DFT results

Crystal  Symmetry  System  Method  Remark  Volume per atom [A^3/atom]  experiment
K2ZrTiO6  Cm  +0.8% uniaxial strain along [100]  PET-OMAD-S (machine-learned potential)  -  13.2  -
monoclinic Ca₂Pt₂GaSn₃  Cm  1 GPa  r²SCAN  -  21.6  -
tetragonal ZrNb₅Ir₂  P-4m2  -  GGA-PBEsol  -  17.0  -
cubic Pd₇Hg  Fm-3m  -  r²SCAN  -  15.6  -
84R-SiC  R3m  -  r²SCAN50  -  10.1  volume = 10.35 Å³/atom (diffraction)
cubic MnCo₂Sn  Fm-3m  +2% uniaxial strain parallel to [110]  GGA-PBEsol  -  12.9  unstrained MnCo2Sn (Fm-3m): volume = 13.57 Å³/atom (diffraction)
hexagonal Sc₆RuTe₂  P-62m  -  MACE-MPA-0 (machine-learned potential)  -  22.4  -
NiAs-type MgSe  P63/mmc  -  OFR2  -  20.0  -
tetragonal CoNi₅  P4/mmm  -  r²SCAN  -  10.5  -
orthorhombic TaNb₂Si₆  I2₁2₁2₁  I212121-ordered, unlike-pair fraction 67%  GGA-PBEsol  -  14.4  -
trigonal Fe₃Ir₂Ni₅  P3m1  +1.5% uniaxial strain parallel to [0001]  GGA-PBEsol  -  11.7  -
NbMo2PtTe8  P2/m  -  r²SCAN+rVV10  -  26.9  -
hexagonal BaHSI  P6₃mc  -  GGA-PBEsol  -  32.3  -
γ-MnS  P63mc  at 1 GPa  BLYP  not the ground state  23.3  MnS (F-43m) at ambient pressure: volume = 21.95 Å³/atom (diffraction)
rhombohedral HfWCSi  R3m  20 GPa  PET-OMAD-S (machine-learned potential)  doubtful: it relaxed to a cell whose proportions differ from the given one's by over 8%  12.8  -
C5H4N2O3S2  P-1  at 0.5 GPa  PET-MAD-S 1.6+D3(BJ) (machine-learned potential)  doubtful: it relaxed to a cell whose proportions differ from the given one's by over 8%  10.6  C5H4N2O3S2 (P-1) at ambient pressure: volume = 11.38 Å³/atom (293 K, diffraction)
Sc6S2Se2Te5  C2/m  -  PET-OMAD-S+D3(BJ) (machine-learned potential)  -  24.3  -
KCd2Hg2P3  R-3m  -  r²SCAN  -  25.0  -
hexagonal CrGa₂  P6/mmm  -  GGA-PBEsol  -  14.5  -
tetragonal Ba₂SrSn₂O₇  I4/mmm  15 GPa  r²SCAN  -  13.8  -
tetragonal C₅H₁₂O₄  I-4  8 GPa  HSE06+D3  -  6.0  C5H12O4 (I-4) at ambient pressure: volume = 7.49 Å³/atom (15 K, diffraction)
Li2CaAg2P2  R-3m  -  r²SCAN  -  17.4  -
delafossite silver gallium oxide  R-3m  under biaxial strain of +2.25% in the (0001) plane  SevenNet-l3i5 (machine-learned potential)  -  13.0  unstrained AgGaO2 (Pna21): volume = 13.59 Å³/atom (293 K, diffraction)
rhombohedral lead(II) bromide (PbBr₂)  R-3m  -  r²SCAN+rVV10  -  35.3  PbBr2 (Pnma): volume = 30.34 Å³/atom (diffraction)
cubic MoPt₃  Pm-3m  under biaxial strain of +1.5% in the (001) plane  GGA-PBEsol  -  15.3  -
rhombohedral SrPdAs₂O₆  R3m  -  r²SCAN  -  16.8  -
tetragonal iron digermanide (FeGe₂)  P4₂/mnm  -  r²SCAN  -  16.4  -
tetragonal SrY₂F₈  P4/mmm  -  vdW-DF-C09  -  15.2  -
orthorhombic Ru₂PtPdNi₄  Pmm2  -  MACE-MPA-0 (machine-learned potential)  -  13.0  -
monoclinic Ag₂HgSiSe₂Te₂  Pm  -2.4% uniaxial strain parallel to [001]  r²SCAN  -  28.3  -
C23H12F3NO6S4  P-1  at 2 GPa  HSE06+D3(BJ)  doubtful: the cell isn't fully relaxed  10.0  C23H12F3NO6S4 (P-1) at ambient pressure: volume = 12.19 Å³/atom (300 K, diffraction)
CrFeH  Pmma  -0.75% biaxial strain in the (100) plane  optB88-vdW  -  7.8  -